compound  symmetry  case  measured  functional  remark  average volume per atom [Å3/atom]
In2Ir2B  Immm  -  -  MACE-MPA-0 (machine-learned potential)  -  16.2
InGa3NP2As  Pmm2  +3% biaxial strain in the (001) plane  -  r2SCAN  -  20.0
Al9Co2Sr  P6/mmm  -  -  PET-OMat-S (machine-learned potential)  -  17.7
Mg2Ca2AsSe2Cl  Imm2  -  -  LDA  -  22.7
Al4Ag  I4/mmm  -  -  PBEsol  -  16.2
SnInI2Br  Cm  -  -  PET-MAD-S 1.6 (machine-learned potential)  -  41.0
Al4Ni3Ru  P4/mmm  -  -  vdW-DF-cx  -  12.3
Li2ZnIn2Se4S  Cm  -  -  r2SCAN  -  24.8
TiMgO3  Cmc2_1  -  TiMgO3 (R-3): volume = 10.25 Å³/atom (diffraction)  vdW-DF2  -  11.1
PbCdN2  I-42d  -  -  HSE06  -  16.8
WZrTa2C2  P3m1  -  -  rSCAN  -  14.1
SnFe2Hf  Fm-3m  -  -  PET-OMat-S (machine-learned potential)  -  14.8
Cu2Hf  P6/mmm  +0.75% biaxial strain in the (0001) plane  -  PBEsol  -  14.6
inverse perovskite InCe3N  -  -  -  HSE06  doubtful  25.9
AuCuPd2V6  Amm2  -2% uniaxial strain along [001]  -  HSE06  -  13.7
ordered AlP0.5Sb0.5  R3m  -  -  PBEsol  -  24.5